Relaxed structures from a DFT study of interstitial Co in HfZrO4 (Cmmm)

They can include metastable forms and reference structures, such as a clean host or a free molecule. Learned potentials proposed many of the starting structures, and made any amorphous part.

A periodic cell (CoHf12O48Zr12, charge +3), relaxed in r2SCAN with forces of up to 0.20 eV/Å left:
73
Lattice="6.855 -6.8707 0 -6.855 -6.8707 0 0 0 -9.7154" pbc="T T T"
O 1.418 -10.209 -9.69
O -4.831 -6.975 -9.69
O 0.04 -12.396 -8.193
O -3.453 -4.789 -8.19
Zr -0.018 -10.257 -8.14
O -3.366 -8.999 -8.1
O -0.048 -8.183 -8.1
Zr -3.397 -6.927 -8.137
Zr 3.338 -6.804 -8.141
O 0.013 -5.557 -8.12
O 3.427 -4.757 -8.12
Zr 0.104 -3.509 -8.139
O 3.74 -8.962 -7.853
O -0.3 -1.353 -7.849
Hf 0.121 -13.465 -6.49
O -1.319 -10.371 -6.49
O 1.335 -10.356 -6.491
Hf -3.391 -10.309 -6.49
Hf -0.023 -6.872 -6.489
O 2.061 -6.883 -6.491
O -4.749 -6.827 -6.49
O -2.094 -6.811 -6.489
O 4.781 -6.75 -6.49
Hf -3.532 -3.719 -6.488
O -1.34 -3.564 -6.489
O 1.38 -3.43 -6.489
Co -1.708 -1.722 -6.488
O 3.737 -8.96 -5.126
O -0.3 -1.351 -5.122
O -3.366 -9 -4.88
O -0.047 -8.185 -4.88
O 0.016 -5.557 -4.859
O 3.426 -4.756 -4.86
O 0.039 -12.395 -4.788
Zr -0.017 -10.259 -4.84
Zr -3.399 -6.927 -4.84
Zr 3.335 -6.803 -4.839
O -3.453 -4.788 -4.789
Zr 0.104 -3.511 -4.84
O 1.419 -10.207 -3.291
O -4.834 -6.975 -3.292
O 2.053 -6.945 -3.259
O 4.731 -6.87 -3.258
O -1.291 -3.442 -3.259
O 1.387 -3.37 -3.26
Hf -3.366 -10.297 -3.231
O -1.299 -10.318 -3.211
O -2.115 -6.864 -3.212
Hf -0.05 -6.886 -3.231
Hf 6.786 -6.892 -3.234
Hf -3.346 -3.426 -3.232
O 0.012 -12.462 -1.634
Zr 0.112 -10.29 -1.634
O -3.401 -8.978 -1.632
O 3.488 -8.978 -1.632
O -0.014 -8.206 -1.632
Zr -3.529 -6.893 -1.634
Zr 3.401 -6.868 -1.631
O 0.038 -5.552 -1.633
O 3.402 -4.76 -1.632
O -3.427 -4.72 -1.633
Zr 0.039 -3.444 -1.632
O -0.047 -1.336 -1.634
O -1.299 -10.321 -0.054
O -2.117 -6.864 -0.054
Hf -3.368 -10.297 -0.033
Hf -0.049 -6.885 -0.034
O 2.053 -6.945 -0.003
O 4.734 -6.87 -0.005
Hf 6.789 -6.886 -0.042
Hf -3.346 -3.426 -0.033
O -1.291 -3.442 -0.004
O 1.387 -3.369 -0.002

A periodic cell (CoHf12O48Zr12, charge +2, atomic moments summing to 3 μB), relaxed in r2SCAN with forces of up to 0.16 eV/Å left:
73
Lattice="6.855 -6.8707 0 -6.855 -6.8707 0 0 0 -9.7154" pbc="T T T"
O -1.37 -10.316 -9.699
O -2.065 -6.811 -9.699
Hf 0.03 -6.821 -9.692
O 2.096 -6.845 -9.69
O 1.323 -3.41 -9.691
Hf 3.39 -3.435 -9.691
O 0.04 -12.378 -8.1
Zr 0.017 -10.267 -8.096
O -3.428 -8.963 -8.098
O 3.427 -8.995 -8.097
O -0.008 -8.163 -8.097
Zr -3.453 -6.859 -8.095
Zr 3.494 -6.867 -8.098
O 0.008 -5.507 -8.096
O -3.475 -4.748 -8.1
O 3.413 -4.75 -8.097
Zr -0.074 -3.388 -8.097
O -0.006 -1.262 -8.098
Hf 0.03 -13.677 -6.479
O -1.367 -10.317 -6.49
O 1.317 -10.288 -6.454
Hf 3.388 -10.318 -6.478
O -4.752 -6.839 -6.454
O -2.067 -6.809 -6.491
Hf 0.027 -6.827 -6.5
O 2.095 -6.846 -6.506
O 4.801 -6.775 -6.456
O -1.382 -3.481 -6.456
O 1.325 -3.412 -6.505
Hf 3.394 -3.43 -6.502
Zr -0.098 -10.226 -4.891
O -3.41 -8.967 -4.877
O 3.455 -8.925 -4.931
O -0.025 -8.161 -4.876
Zr -3.335 -6.902 -4.893
Zr 3.394 -6.802 -4.888
Zr 0.029 -3.455 -4.887
O -0.035 -1.331 -4.932
O 0.02 -5.534 -4.849
O 3.4 -4.721 -4.849
O 0.125 -12.401 -4.715
O -3.566 -4.729 -4.712
Co 1.71 -11.999 -3.196
Hf -3.456 -10.269 -3.242
O -1.372 -10.28 -3.24
O 1.346 -10.121 -3.238
Hf 3.548 -10.035 -3.244
O -4.783 -7.007 -3.24
Hf 0.022 -6.857 -3.242
O 2.083 -6.877 -3.239
O 4.733 -6.914 -3.241
O -2.063 -6.848 -3.241
O 1.338 -3.378 -3.24
O -1.313 -3.341 -3.241
Hf -0.126 -0.223 -3.245
O 0.138 -12.393 -1.763
O -3.57 -4.732 -1.76
Zr -0.112 -10.214 -1.585
O -3.406 -8.971 -1.601
O 3.453 -8.926 -1.552
O -0.03 -8.156 -1.602
Zr -3.323 -6.913 -1.586
Zr 3.397 -6.804 -1.593
O 0.019 -5.533 -1.631
O 3.401 -4.722 -1.631
Zr 0.025 -3.453 -1.595
O -0.035 -1.329 -1.553
Hf 0.034 -13.683 -0.002
O 1.313 -10.282 -0.027
Hf 3.386 -10.315 -0.004
O -4.748 -6.845 -0.028
O 4.804 -6.777 -0.025
O -1.382 -3.48 -0.025

A periodic cell (CoHf12O48Zr12, charge +1, atomic moments summing to 2 μB), relaxed in r2SCAN with forces of up to 0.13 eV/Å left:
73
Lattice="6.855 -6.8707 0 -6.855 -6.8707 0 0 0 -9.7154" pbc="T T T"
O 0.02 -12.448 -8.154
O 0.113 -5.587 -8.231
O -3.45 -4.755 -8.154
O 3.307 -4.744 -8.234
Zr 0.038 -10.369 -8.119
O -3.378 -8.956 -8.076
O 3.467 -8.996 -8.118
O -0.05 -8.249 -8.074
Zr 3.448 -6.902 -8.125
Zr -3.469 -6.837 -8.119
Zr -0.022 -3.43 -8.129
O -0.046 -1.332 -8.116
O -1.359 -10.388 -6.538
O 1.347 -10.319 -6.5
O -4.777 -6.882 -6.5
Hf 0.007 -6.867 -6.514
O 2.085 -6.89 -6.527
O -2.072 -6.816 -6.536
O 4.768 -6.844 -6.521
Hf -3.427 -3.455 -6.51
O -1.344 -3.485 -6.521
Hf 3.415 -3.467 -6.515
O 1.34 -3.441 -6.525
Hf -0.003 -0.005 -6.508
O -0.002 -12.425 -4.901
Zr -0.037 -10.313 -4.902
O -3.405 -9.012 -4.9
O 3.452 -8.996 -4.902
O -0.025 -8.192 -4.902
Zr -3.395 -6.887 -4.902
Zr 3.419 -6.889 -4.897
O 0.023 -5.553 -4.9
O -3.429 -4.775 -4.901
O 3.402 -4.777 -4.899
Zr 0.003 -3.44 -4.902
O -0.027 -1.335 -4.9
O -1.358 -10.388 -3.265
O 1.345 -10.321 -3.302
O -4.776 -6.883 -3.301
Hf 0.008 -6.862 -3.284
O 2.084 -6.889 -3.277
O -2.072 -6.813 -3.266
O 4.769 -6.844 -3.279
Hf -3.428 -3.453 -3.293
O -1.344 -3.485 -3.279
Hf 3.415 -3.467 -3.283
O 1.34 -3.441 -3.276
Hf -0.001 -0.003 -3.295
Zr 0.038 -10.368 -1.682
O -3.376 -8.954 -1.726
O 3.464 -8.998 -1.683
O -0.052 -8.249 -1.727
Zr 3.45 -6.901 -1.675
Zr -3.469 -6.836 -1.682
Zr -0.022 -3.426 -1.675
O -0.044 -1.331 -1.686
O 0.02 -12.449 -1.647
O 0.112 -5.588 -1.57
O -3.451 -4.753 -1.648
O 3.307 -4.746 -1.567
O -1.311 -10.277 -0.042
O 1.356 -10.282 -0.043
Hf 3.435 -10.282 -0.042
Hf -3.329 -10.104 -0.044
Hf -0.103 -7.105 -0.042
O 2.061 -7.122 -0.044
O -4.785 -6.919 -0.043
O -2.12 -6.923 -0.043
O 4.767 -6.861 -0.046
Co 1.692 -5.159 -0.025
O -1.341 -3.469 -0.045
O 1.363 -3.193 -0.044
Hf -0.011 -0.052 -0.042

A periodic cell (CoHf12O48Zr12, atomic moments summing to 1.1 μB), relaxed in r2SCAN with forces of up to 0.14 eV/Å left:
73
Lattice="6.855 -6.8707 0 -6.855 -6.8707 0 0 0 -9.7154" pbc="T T T"
O 0.031 -12.388 -8.104
Zr 0.03 -10.276 -8.114
O 3.463 -8.959 -8.126
O -3.403 -8.942 -8.123
O 0.013 -8.157 -8.117
Zr -3.414 -6.828 -8.117
Zr 3.449 -6.836 -8.131
O 0.031 -5.509 -8.128
O -3.393 -4.727 -8.124
O 3.46 -4.718 -8.106
Zr 0.043 -3.403 -8.121
O 0.053 -1.293 -8.125
O 4.804 -6.914 -6.573
O -1.314 -10.259 -6.512
O 1.398 -10.251 -6.526
Hf -3.4 -10.231 -6.522
Hf -6.831 -6.873 -6.514
O -4.746 -6.858 -6.492
O 2.092 -6.853 -6.534
O -2.054 -6.832 -6.505
Hf 0.026 -6.818 -6.511
Hf -3.381 -3.411 -6.51
O -1.307 -3.404 -6.505
O 1.377 -3.379 -6.496
O 0.135 -12.38 -4.888
Zr 0.101 -10.199 -4.889
O 3.475 -8.989 -4.877
O -3.372 -8.95 -4.878
O 0.03 -8.125 -4.883
Zr 3.432 -6.902 -4.912
Zr -3.383 -6.838 -4.883
O 0.029 -5.499 -4.883
O -3.395 -4.737 -4.885
O 3.325 -4.723 -4.893
Zr 0.03 -3.399 -4.879
O 0.008 -1.287 -4.872
Co -1.715 -11.994 -4.315
O -4.719 -6.866 -3.256
O -2.047 -6.828 -3.256
Hf 0.032 -6.814 -3.259
O 2.101 -6.848 -3.26
Hf -3.38 -3.425 -3.258
O -1.309 -3.412 -3.253
O 1.359 -3.367 -3.253
O -1.312 -10.257 -3.229
O 1.398 -10.267 -3.247
Hf -3.426 -10.241 -3.24
Hf -6.781 -6.87 -3.235
O 4.824 -6.827 -3.204
O 0.078 -12.388 -1.625
Zr 0.062 -10.27 -1.631
O 3.47 -8.953 -1.649
O -3.396 -8.941 -1.619
O 0.019 -8.157 -1.648
Zr -3.391 -6.835 -1.63
Zr 3.423 -6.838 -1.642
O 0.033 -5.511 -1.634
O -3.393 -4.729 -1.634
O 3.414 -4.717 -1.622
Zr 0.035 -3.402 -1.629
O 0.043 -1.295 -1.619
Hf 0.02 -13.698 -0.018
Hf -3.389 -10.281 -0.022
O -1.308 -10.283 -0.027
O 1.385 -10.258 -0.015
Hf 3.467 -10.261 -0.023
Hf 0.02 -6.851 -0.021
O 2.096 -6.856 -0.028
O -4.743 -6.832 -0.019
O -2.054 -6.838 -0.013
O 4.8 -6.825 -0.035
O -1.312 -3.398 -0.016
O 1.381 -3.402 -0.017

A periodic cell (CoHf12O48Zr12, atomic moments summing to 1.1 μB), relaxed in r2SCAN with forces of up to 0.13 eV/Å left:
73
Lattice="6.855 -6.8707 0 -6.855 -6.8707 0 0 0 -9.7154" pbc="T T T"
O 1.346 -10.361 -9.672
Hf -3.428 -10.296 -9.701
O -1.358 -10.304 -9.676
O -4.781 -6.872 -9.713
O 4.78 -6.87 -9.678
Hf -0.007 -6.839 -9.713
O 2.079 -6.819 -9.683
Hf -3.428 -3.462 -9.713
O 1.349 -3.431 -9.712
Hf -0.003 -0.007 -9.701
O -0.005 -12.418 -8.09
Zr 0.003 -10.298 -8.085
O -3.424 -8.983 -8.083
O 3.42 -8.986 -8.11
O 0.002 -8.185 -8.11
Zr -3.423 -6.881 -8.101
Zr 3.416 -6.875 -8.087
O -0.021 -5.535 -8.11
O -3.406 -4.766 -8.11
O 3.426 -4.757 -8.09
Zr -0.011 -3.42 -8.101
O -0.007 -1.319 -8.083
Hf -0.006 -13.719 -6.474
O -1.346 -10.323 -6.462
O 1.352 -10.292 -6.463
O -4.785 -6.867 -6.491
O -2.095 -6.87 -6.487
Hf -0.011 -6.861 -6.494
O 2.072 -6.881 -6.463
O 4.766 -6.855 -6.465
Hf 3.428 -3.453 -6.474
Hf -3.422 -3.44 -6.493
O -1.337 -3.431 -6.485
O 1.353 -3.435 -6.492
O -0.004 -12.41 -4.851
Zr -0.013 -10.287 -4.858
O -3.429 -8.988 -4.861
O 3.486 -9 -4.895
O -0.069 -8.172 -4.899
Zr -3.453 -6.887 -4.877
Zr 3.438 -6.884 -4.859
O -0.012 -5.524 -4.895
O -3.413 -4.78 -4.898
Zr 0.023 -3.415 -4.875
O -0.002 -1.315 -4.861
O 3.424 -4.765 -4.849
Hf -0.07 -6.811 -3.275
Hf -3.361 -3.496 -3.275
O -1.308 -3.459 -3.25
O 1.371 -10.404 -3.238
Hf -3.421 -10.301 -3.238
O -1.343 -10.292 -3.241
O -4.788 -6.871 -3.243
O 4.768 -6.878 -3.242
Hf 6.847 -6.871 -3.239
O -2.123 -6.845 -3.25
O 2.055 -6.792 -3.231
O 1.358 -3.429 -3.242
Co 1.701 -8.603 -2.461
O -0.028 -12.446 -1.609
Zr -0.032 -10.348 -1.588
O -3.429 -8.978 -1.617
O 3.495 -8.989 -1.633
O -0.074 -8.182 -1.626
Zr -3.452 -6.878 -1.617
Zr 3.462 -6.827 -1.591
O -0.009 -5.536 -1.621
O -3.421 -4.766 -1.618
O 3.453 -4.73 -1.61
Zr 0.02 -3.425 -1.618
O -0.002 -1.325 -1.618
O -2.087 -6.873 -0.009
O -1.345 -3.425 -0.01

A periodic cell (CoHf12O48Zr12, charge -1), relaxed in r2SCAN with forces of up to 0.16 eV/Å left:
73
Lattice="6.855 -6.8707 0 -6.855 -6.8707 0 0 0 -9.7154" pbc="T T T"
Hf -0.083 -6.926 -9.663
Hf -3.326 -3.412 -9.666
O 0.008 -12.382 -8.154
Zr 0.105 -10.159 -8.184
Zr 3.354 -7.027 -8.174
O 3.437 -4.814 -8.153
O -3.412 -9.02 -8.109
Zr -3.468 -6.911 -8.101
O 0.019 -5.527 -8.118
O -3.422 -4.797 -8.111
Zr 0.061 -3.415 -8.104
O 0.003 -1.306 -8.11
O 3.742 -9.063 -7.942
O -0.296 -8.129 -7.938
Hf -0.046 -13.66 -6.537
O -1.296 -10.35 -6.531
O 1.412 -10.262 -6.537
O -4.805 -6.885 -6.494
O 2.037 -6.933 -6.537
O -2.138 -6.782 -6.462
Hf -0.055 -6.787 -6.454
O 4.744 -6.842 -6.53
Hf -3.353 -3.534 -6.451
O -1.269 -3.54 -6.464
Hf 3.498 -3.531 -6.532
O 1.397 -3.439 -6.494
O 0.018 -12.4 -4.888
Zr 0.036 -10.269 -4.929
O -3.4 -9.02 -4.912
O 3.465 -9.028 -4.87
O -0.014 -8.163 -4.871
Zr -3.459 -6.931 -4.874
Zr 3.407 -6.925 -4.928
O 3.427 -4.798 -4.886
Zr 0.05 -3.387 -4.874
O -0.01 -1.301 -4.913
O 0.01 -5.504 -4.83
O -3.415 -4.816 -4.827
Hf -3.388 -10.324 -3.28
O -1.324 -10.314 -3.327
O 1.374 -10.344 -3.294
O -2.099 -6.898 -3.258
O 2.076 -6.854 -3.288
O 4.768 -6.883 -3.322
Hf 6.838 -6.87 -3.276
O -1.308 -3.425 -3.257
O -4.794 -6.888 -3.248
Hf -0.014 -6.819 -3.243
Hf -3.395 -3.503 -3.241
O 1.386 -3.435 -3.247
O -0.054 -12.44 -1.664
Zr -0.001 -10.318 -1.691
O -3.402 -9.001 -1.655
O 3.436 -8.995 -1.701
O 0.002 -8.197 -1.709
Zr 3.451 -6.875 -1.689
O 3.492 -4.759 -1.662
O -0.002 -1.325 -1.655
Zr -3.445 -6.878 -1.636
O -0.048 -5.55 -1.606
O -3.349 -4.776 -1.612
Zr 0.034 -3.447 -1.634
Co 1.707 -8.627 -0.461
O 1.418 -10.494 -0.103
O 2.031 -6.753 -0.096
Hf -3.383 -10.342 -0.023
O -1.307 -10.274 -0.034
O -4.796 -6.89 -0.024
O -2.133 -6.92 -0.015
O 4.751 -6.928 -0.034
Hf 6.83 -6.853 -0.024
O -1.277 -3.406 -0.015
O 1.391 -3.431 -0.025

A periodic cell (CoHf12O48Zr12, charge -1), relaxed in r2SCAN:
73
Lattice="6.855 -6.8707 0 -6.855 -6.8707 0 0 0 -9.7154" pbc="T T T"
Hf -3.443 -10.256 -9.692
O -1.367 -10.278 -9.693
O -4.747 -6.854 -9.696
O 4.799 -6.88 -9.706
O 1.329 -3.426 -9.693
Hf 0.02 -0.032 -9.694
O 1.31 -10.576 -9.532
O 2.134 -6.557 -9.512
O -0.073 -12.464 -8.06
O -3.428 -8.936 -8.084
O 3.385 -8.935 -8.128
O 0.058 -8.223 -8.133
Zr -3.336 -6.815 -8.12
O -0.046 -5.569 -8.119
O -3.368 -4.715 -8.109
O 3.516 -4.688 -8.055
Zr -0.072 -3.479 -8.113
O 0.007 -1.347 -8.083
Zr -0.066 -10.35 -8.048
Zr 3.52 -6.806 -8.047
Hf -3.46 -10.259 -6.462
O 1.324 -10.309 -6.458
Hf 3.394 -10.261 -6.506
Hf -6.805 -6.893 -6.465
O -2.052 -6.884 -6.476
Hf 0.05 -6.886 -6.519
O -4.744 -6.845 -6.505
O 2.118 -6.849 -6.46
O -1.365 -3.4 -6.474
O 1.329 -3.434 -6.501
O -1.379 -10.288 -6.421
O 4.825 -6.857 -6.418
O 3.458 -8.963 -4.872
O -0.024 -8.188 -4.883
Zr -3.426 -6.844 -4.87
O -0.004 -5.535 -4.924
O -3.42 -4.741 -4.913
Zr 0.007 -3.438 -4.869
O 0.026 -12.427 -4.846
Zr -0.046 -10.306 -4.823
O -3.431 -8.948 -4.835
Zr 3.489 -6.84 -4.822
O 3.419 -4.722 -4.85
O 0.011 -1.332 -4.837
O 1.367 -10.299 -3.289
O -2.098 -6.784 -3.257
Hf -0.018 -6.827 -3.296
O 2.07 -6.826 -3.313
Hf -3.403 -3.454 -3.289
Hf -3.416 -10.279 -3.221
O -1.348 -10.347 -3.205
O -4.767 -6.854 -3.245
Hf 6.847 -6.875 -3.22
O 4.779 -6.822 -3.194
O -1.327 -3.482 -3.248
O 1.346 -3.431 -3.247
Co 1.668 -8.564 -2.056
O 3.536 -8.95 -1.687
O -0.187 -8.205 -1.708
O 0.044 -12.459 -1.602
O -3.436 -8.944 -1.613
Zr -3.415 -6.839 -1.616
O 0.06 -5.557 -1.631
O -3.472 -4.723 -1.629
O 3.389 -4.694 -1.601
Zr 0.001 -3.449 -1.615
O 0.022 -1.342 -1.613
Zr 0.044 -10.367 -1.536
Zr 3.349 -6.787 -1.536
Hf 0.129 -6.935 -0.057
Hf 3.329 -10.25 -0.029
O -2.036 -6.855 -0.03
O -1.382 -3.425 -0.029

A periodic cell (CoHf12O48Zr12, charge +1, atomic moments summing to 2 μB), relaxed in r2SCAN with forces of up to 0.17 eV/Å left:
73
Lattice="6.855 -6.8707 0 -6.855 -6.8707 0 0 0 -9.7154" pbc="T T T"
Hf -3.415 -10.306 -9.707
Hf 3.427 -10.292 -9.712
O -4.766 -6.877 -9.694
Hf 0.019 -6.894 -9.713
O 1.358 -3.44 -9.694
Hf 0.006 -0.01 -9.707
O -0.015 -12.423 -8.097
Zr 0.011 -10.317 -8.1
O -3.417 -8.985 -8.097
O 3.416 -8.982 -8.097
O 0.031 -8.205 -8.097
Zr -3.381 -6.872 -8.097
Zr 3.435 -6.87 -8.099
O -0.01 -5.568 -8.095
O 3.461 -4.763 -8.096
O -3.4 -4.747 -8.094
Zr -0.028 -3.443 -8.097
O 0.007 -1.331 -8.097
Hf -3.419 -10.305 -6.488
O -1.333 -10.272 -6.476
O 1.35 -10.314 -6.474
Hf 3.423 -10.29 -6.481
O -4.765 -6.878 -6.498
O -2.06 -6.944 -6.46
Hf 0.023 -6.895 -6.482
O 2.096 -6.871 -6.473
O 4.779 -6.916 -6.476
O -1.348 -3.373 -6.46
O 1.356 -3.437 -6.499
Hf 0.01 -0.01 -6.488
O -0.035 -12.422 -4.882
Zr -0.01 -10.321 -4.87
Zr -3.453 -6.923 -4.877
Zr 3.456 -6.864 -4.869
O -0.039 -5.51 -4.926
O -3.367 -4.805 -4.926
O 3.478 -4.764 -4.88
Zr 0.045 -3.391 -4.877
O -3.441 -9.005 -4.844
O 3.313 -9.016 -4.755
O 0.131 -8.17 -4.757
O 0.029 -1.31 -4.843
Hf 0 -13.702 -3.239
O 1.379 -10.556 -3.245
O -1.33 -10.284 -3.238
Co 1.719 -8.595 -3.223
O 4.777 -6.899 -3.237
O -4.776 -6.835 -3.24
O -2.109 -6.834 -3.238
Hf -0.091 -6.654 -3.241
O 2.067 -6.638 -3.244
Hf -3.319 -3.661 -3.241
O -1.3 -3.481 -3.238
O 1.368 -3.477 -3.24
Hf 3.447 -3.481 -3.239
O 3.308 -9.018 -1.717
O 0.138 -8.168 -1.717
O -0.031 -12.422 -1.597
Zr 0 -10.32 -1.615
O -3.442 -9.005 -1.634
Zr -3.46 -6.922 -1.601
Zr 3.448 -6.865 -1.614
O -0.04 -5.51 -1.553
O -3.367 -4.805 -1.553
O 3.474 -4.764 -1.599
Zr 0.05 -3.392 -1.601
O 0.034 -1.31 -1.635
O -1.331 -10.273 -0.007
O 1.353 -10.317 -0.005
O -2.062 -6.942 -0.019
O 2.094 -6.868 -0.004
O 4.777 -6.914 -0.006
O -1.347 -3.371 -0.019

A periodic cell (CoHf12O48Zr12, charge -1), relaxed in r2SCAN with forces of up to 0.12 eV/Å left:
73
Lattice="6.855 -6.8707 0 -6.855 -6.8707 0 0 0 -9.7154" pbc="T T T"
O 1.366 -10.313 -9.651
O -4.767 -6.851 -9.711
O -2.098 -6.796 -9.705
Hf -0.017 -6.832 -9.672
O 2.068 -6.842 -9.654
Hf -3.403 -3.452 -9.669
O -1.323 -3.486 -9.704
O 1.347 -3.43 -9.711
O 0.016 -12.429 -8.109
Zr -0.051 -10.308 -8.134
O 3.46 -8.965 -8.077
O -3.432 -8.95 -8.12
O -0.026 -8.187 -8.077
Zr -3.427 -6.844 -8.087
Zr 3.485 -6.846 -8.134
O 3.415 -4.725 -8.109
Zr 0.007 -3.438 -8.087
O 0.013 -1.333 -8.121
O -0.005 -5.538 -8.043
O -3.416 -4.744 -8.041
Hf -3.463 -10.263 -6.495
O -1.385 -10.294 -6.535
O 1.321 -10.308 -6.498
Hf -6.813 -6.89 -6.495
O -2.055 -6.879 -6.482
O 4.819 -6.862 -6.536
O -4.748 -6.843 -6.456
O 2.113 -6.843 -6.5
O -1.366 -3.401 -6.482
O 1.327 -3.439 -6.455
Hf 3.389 -10.267 -6.445
Hf 0.044 -6.885 -6.447
O -0.077 -12.463 -4.901
Zr -0.073 -10.344 -4.907
O -3.429 -8.937 -4.875
Zr 3.507 -6.807 -4.91
O 3.51 -4.69 -4.899
O 0.009 -1.345 -4.874
O 3.381 -8.934 -4.827
O 0.052 -8.218 -4.829
Zr -3.347 -6.811 -4.843
O -0.05 -5.566 -4.841
O -3.369 -4.715 -4.842
Zr -0.075 -3.468 -4.842
O 1.307 -10.587 -3.437
O 2.128 -6.574 -3.435
Hf -3.44 -10.253 -3.264
O -1.366 -10.275 -3.258
O -4.749 -6.854 -3.263
O 4.799 -6.877 -3.26
O 1.329 -3.427 -3.262
Hf 0.019 -0.025 -3.265
Hf 3.32 -10.235 -3.2
O -2.039 -6.857 -3.215
Hf 0.112 -6.914 -3.203
O -1.382 -3.426 -3.213
Zr 0.07 -10.365 -1.706
Zr 3.37 -6.786 -1.705
O 0.044 -12.46 -1.639
O -3.441 -8.942 -1.629
O -0.144 -8.205 -1.552
Zr -3.419 -6.836 -1.627
O 0.052 -5.557 -1.613
O -3.474 -4.724 -1.612
O 3.39 -4.693 -1.64
Zr -0.002 -3.444 -1.626
O 0.019 -1.339 -1.63
O 3.58 -8.948 -1.548
Co 1.718 -8.571 -1.177
Hf -3.413 -10.278 -0.02
O -1.344 -10.335 -0.043
Hf 6.848 -6.874 -0.02
O 4.78 -6.817 -0.042

A periodic cell (CoHf12O48Zr12, atomic moments summing to 1.1 μB), relaxed in r2SCAN with forces of up to 0.15 eV/Å left:
73
Lattice="6.855 -6.8707 0 -6.855 -6.8707 0 0 0 -9.7154" pbc="T T T"
O -1.37 -10.319 -9.686
O 2.064 -6.913 -9.651
O -2.101 -6.821 -9.71
Hf -0.035 -6.842 -9.69
Hf -3.403 -3.459 -9.704
O -1.331 -3.463 -9.712
O 0.029 -12.411 -8.114
Zr -0.011 -10.299 -8.082
O -3.427 -8.96 -8.102
O 3.461 -8.978 -8.1
O -0.038 -8.189 -8.083
Zr -3.432 -6.854 -8.094
Zr 3.483 -6.849 -8.121
O 0 -5.534 -8.079
O -3.432 -4.747 -8.079
O 3.412 -4.738 -8.112
Zr 0.003 -3.43 -8.091
O 0.011 -1.318 -8.098
Hf -3.425 -10.293 -6.489
O -1.341 -10.298 -6.472
O 1.35 -10.289 -6.482
Hf 3.429 -10.271 -6.484
Hf -6.819 -6.85 -6.485
O -4.756 -6.855 -6.473
O -2.067 -6.863 -6.485
Hf 0.03 -6.869 -6.473
O 2.103 -6.867 -6.504
O 4.817 -6.84 -6.516
O -1.348 -3.424 -6.481
O 1.348 -3.432 -6.476
O 0.035 -12.411 -4.858
Zr 0.017 -10.296 -4.856
O -3.431 -8.962 -4.87
O 3.428 -8.971 -4.851
Zr -3.383 -6.861 -4.861
Zr 3.474 -6.846 -4.903
O -0.033 -5.538 -4.867
O -3.434 -4.742 -4.866
O 3.458 -4.723 -4.891
Zr -0.004 -3.439 -4.868
O 0.007 -1.324 -4.882
O 0.022 -8.187 -4.846
O 2.106 -6.682 -3.394
O -1.369 -10.332 -3.281
O -4.758 -6.866 -3.251
O 4.802 -6.861 -3.279
Hf -3.419 -3.457 -3.267
O 1.338 -3.427 -3.25
Hf 3.405 -3.418 -3.266
Hf 0.015 -0.03 -3.263
O 1.34 -10.255 -3.204
Hf 0.051 -6.85 -3.239
O -2.063 -6.828 -3.244
O -1.347 -3.438 -3.241
Zr 3.424 -6.792 -1.686
O -0.001 -12.45 -1.638
Zr -0.125 -10.395 -1.625
O -3.412 -8.962 -1.636
O 3.543 -8.971 -1.618
O -0.173 -8.205 -1.633
Zr -3.42 -6.858 -1.633
O 0.039 -5.546 -1.612
O -3.442 -4.744 -1.628
O 3.406 -4.703 -1.622
Zr -0.008 -3.436 -1.623
O 0.016 -1.335 -1.629
Co 1.7 -8.525 -1.149
Hf -3.452 -10.269 -0.002
O 1.335 -10.304 -0.007
O -4.771 -6.864 -0.011
O 4.79 -6.837 -0.024
O 1.339 -3.413 -0.002
Hf -0.001 -0.02 -0.005

A periodic cell (CoHf12O48Zr12, charge +2, atomic moments summing to 2.9 μB), relaxed in r2SCAN with forces of up to 0.16 eV/Å left:
73
Lattice="6.855 -6.8707 0 -6.855 -6.8707 0 0 0 -9.7154" pbc="T T T"
O -1.356 -10.272 -9.702
Hf -6.813 -6.899 -9.691
O -4.745 -6.874 -9.689
O 4.802 -6.917 -9.703
O 1.337 -3.442 -9.688
Hf 3.404 -3.417 -9.693
O 0.003 -12.429 -8.097
Zr 0.027 -10.325 -8.1
O -3.431 -8.971 -8.098
O 3.389 -8.973 -8.096
O 0.057 -8.212 -8.097
Zr -3.347 -6.853 -8.096
Zr 3.42 -6.861 -8.099
O 0.005 -5.591 -8.097
O 3.444 -4.757 -8.097
O -3.415 -4.725 -8.098
Zr -0.061 -3.462 -8.096
O 0.022 -1.345 -8.097
O -1.355 -10.271 -6.492
O 1.326 -10.311 -6.454
Hf 3.4 -10.274 -6.476
Hf -6.813 -6.899 -6.502
O -4.746 -6.871 -6.505
O -2.038 -6.948 -6.454
Hf 0.047 -6.911 -6.474
O 2.12 -6.875 -6.454
O 4.801 -6.915 -6.491
O -1.371 -3.368 -6.455
O 1.338 -3.442 -6.506
Hf 3.404 -3.416 -6.502
O -0.018 -12.434 -4.879
Zr -0.093 -10.374 -4.891
Zr -3.447 -6.919 -4.887
Zr 3.538 -6.814 -4.891
O -0.024 -5.519 -4.927
O -3.384 -4.795 -4.929
O 3.462 -4.752 -4.878
Zr 0.038 -3.396 -4.889
O -3.447 -8.999 -4.848
O 0.039 -1.316 -4.848
O 3.295 -8.99 -4.715
O 0.153 -8.196 -4.714
O 1.359 -10.476 -3.239
O -1.361 -10.308 -3.24
Co 1.722 -8.594 -3.238
Hf -6.82 -6.863 -3.24
O 4.806 -6.877 -3.239
O -4.758 -6.835 -3.239
O -2.107 -6.813 -3.24
O 2.086 -6.712 -3.238
Hf -0.112 -6.628 -3.236
Hf -3.296 -3.686 -3.239
O -1.3 -3.503 -3.24
O 1.348 -3.477 -3.239
Hf 3.411 -3.452 -3.24
O 3.295 -8.99 -1.767
O 0.148 -8.197 -1.765
O -0.02 -12.435 -1.6
Zr -0.094 -10.374 -1.588
O -3.446 -8.999 -1.631
Zr -3.446 -6.919 -1.593
Zr 3.538 -6.813 -1.587
O 3.464 -4.752 -1.601
Zr 0.038 -3.396 -1.591
O 0.038 -1.316 -1.631
O -0.025 -5.518 -1.55
O -3.382 -4.795 -1.549
O 1.327 -10.31 -0.028
Hf 3.4 -10.275 -0.001
O -2.039 -6.947 -0.022
Hf 0.046 -6.91 -0.003
O 2.118 -6.877 -0.026
O -1.37 -3.366 -0.023
